Compound & Space group & System & measured & Method & Result \\
\hline
P-62m tantalum nitride (10-11) on top of P6_3mc gallium nitride (11-20) & - & - & - & r²SCAN+rVV10 & shortest distance across 1.94 Å; interface dipole -0.196 eV \\
Hf3TaN & No. 221 & - & - & r²SCAN & density 13.86 g/cm³; energy above competing phases 82 meV/atom; cohesive energy 7.13 eV/atom; states at Fermi level 0.50 per eV per atom \\
CaY6Te8 & No. 225 & - & - & r²SCAN+rVV10 & net magnetic moment 0.00 μB per atom \\
In0.0625Ga0.9375As0.5625Sb0.4375/AlAs0.5625Sb0.4375 heterostructure, (001) orientation, at the in-plane lattice constant of InP & - & - & - & HSE06+SOC & electron barrier from the first layer into the second 0.412 eV; hole barrier from the first layer into the second 0.492 eV; calculated first layer's gap 0.648 eV; calculated second layer's gap 1.55 eV \\
delafossite copper gallium oxide & No. 166 & - & volume = 11.32 Å³/atom (diffraction) & r²SCAN & volume 10.9 Å³ per atom \\
R-3 magnesium titanate (0001) on top of R-3c chromia(0001) & - & - & - & r²SCAN+rVV10 & work of separation 3.35 J/m²; shortest distance across 2.06 Å; interface dipole -2.17 eV \\
Fm-3m Ir(110) on Pm-3m VIr3(110), fit 2 & - & - & - & r²SCAN+rVV10 & work of separation 7.48 J/m²; shortest distance across 2.67 Å; contact potential 0.814 eV \\
CsCl-type MgPd & Pm-3m & partner: Cu(001), face: (0 0 1) & - & r²SCAN & work of adhesion to Cu(001) by r2SCAN 2.54 J/m²; wetting ratio with Cu(001) by r2SCAN 0.73 \\